InMg3 [P63/mmc] was studied in DFT (PBEsol), where its density of states N(E) averaged over approximately EF ± 0.4 eV equals 0.409 states/eV per atom.
IrRh5Sn8 [P-1] was studied in hybrid DFT (HSE06), where its density of states N(E) averaged over approximately EF ± 0.4 eV equals 0.391 states/eV per atom.
GaYSe2 [R-3m] was studied in WC, where its conduction-band effective mass equals 0.54 m0.
Within hybrid DFT (HSE06), GeBi4Se7 [P-3m1] is found to have a theoretical largest gap near EF of 0.883 eV and a theoretical energy of the lowest unoccupied state relative to the highest occupied state of 0.883 eV.
strontium scandate [Fd-3m] was studied in DFT (PBEsol), where its theoretical largest gap near EF equals 3.526 eV and its theoretical energy of the lowest unoccupied state relative to the highest occupied state equals 3.526 eV.
Within DFT (r2SCAN), Pt10Lu2AsP [I4/mmm] is found to have a ρ of 17.39 g cm⁻³, a mean NN distance of 2.582 Å, a unit cell dimension a of 5.705 Å, a cell parameter along the c axis of 14.12 Å, an average bond length from As to its 8 closest atoms of 2.518 Å and an average bond length from P to its 8 closest atoms of 2.469 Å.
Tl2VF4 [I4/mmm] was studied in DFT (PBEsol), where its atomic volume equals 16.7 Å³ per atom.
Within LAK, neutral antisite Ti on the Pd sublattice in PbPdTi [F-43m] (supercell of 24 atoms) (remark: doubtful: the moment doesn't fit the electron count, so bands are partly filled on this k-mesh) is found to have a total spin magnetic moment of the cell of 4.223 μ_B and a largest local magnetic moment (spin contribution) of 1.287 μ_B.
Within PET-OMAD-S (machine-learned potential), a neutral vacant Ta site (14-fold site) in CuRu4Ta3 [Pmmm] (32 atoms per supercell, pure elements as reference) is found to have a defect formation enthalpy ΔHf of 2.35 eV.
Within DFT (r2SCAN), Al2Rh2Ge [C2/m] is found to have a density of states N(E) averaged over approximately EF ± 0.4 eV of 0.400 states/eV per atom.
Within MGGAC, Al6Fe5 [Immm] is found to have a magnetic moment per atom of 0.72 μ_B/atom.
Within BLYP, Te on the Br site in a sheet of Sc2O2ClBr (1 in every 4 substituted) (remark: doubtful) is found to have an E_vac − EF of 6.08 eV.
Within DFT (PBEsol), HgBe2CdTe4 [I-42m] is found to have a transverse elastic wave velocity in the polycrystal of 1.888 km/s and a ΘD (elastic) of 207.5 K.
Ag4TeSe5 [I4/m] was studied in optB88-vdW, where its density of states N(E) averaged over approximately EF ± 0.2 eV equals 0.497 states/eV per atom.
Within MACE-MPA-0 (machine-learned potential), the (100) surface of K2CdCl4 [C2/m] (5.7 Å film) is found to have a surface formation energy of 0.25 J/m^2.
Within hybrid DFT (HSE06), a neutral H vacancy (5-fold site) in CsKPdH2 [I4mm] (25-atom cell, from the pure elements) is found to have a defect formation enthalpy ΔHf of 1.43 eV.
Experimentally, GaCs3F6 (Fm-3m) has a volume of 21.08 Å³/atom (diffraction). Within hybrid DFT (HSE06), GaCs3F6 [R-3] is found to have an atomic volume of 21.2 Å³ per atom.
Within DFT (r2SCAN), a neutral vacant K site in NaKS [P4/nmm] (supercell of 24 atoms) is found to have a theoretical largest gap near EF of 3.171 eV and a theoretical energy of the lowest unoccupied state relative to the highest occupied state of 0.000 eV.
Within DFT (r2SCAN), the (001) surface of Mo6W5V [Immm] (6.6 Å thick film) is found to have a density of states N(E) averaged over approximately EF ± 0.2 eV of 0.863 states/eV per atom.
Within DFT (r2SCAN), a neutral vacant S site (next to 2 Cd, 1 Mg and 1 Zn) in ZnCdMgS3 [Cm] (supercell of 36 atoms) is found to have an avg. 1NN radial relaxation around the defect (+ outward, − inward) of -0.219 Å and a maximum atomic displacement in the host lattice of 0.625 Å.
Within DFT (PBEsol), Y2LaO4I [P4/mmm] is found to have an atomic volume of 18.5 Å³ per atom.
Within DFT (r2SCAN), Co on the Cu site (site 2 of 3) in Cu3Ag3P2S8 [P1] (1 in every 6 substituted) is found to have a unit cell dimension a of 6.234 Å, a lattice parameter b of 6.343 Å, a cell parameter along the c axis of 7.750 Å, a mean distance between the dopant and its 4 nearest neighbours of 2.292 Å and a per-atom volume change ΔV/V0 of -0.231 %.
AlLa3BeS7 [P63] was studied in hybrid DFT (HSE06), where its theoretical largest gap near EF equals 3.009 eV and its theoretical energy of the lowest unoccupied state relative to the highest occupied state equals 3.009 eV.
Ge on the Pt site in Sn3Pt2 [P63/mmc] (6.25% Ge-doped) was studied in HSE12s, where its density of states N(E) averaged over approximately EF ± 0.4 eV equals 0.264 states/eV per atom.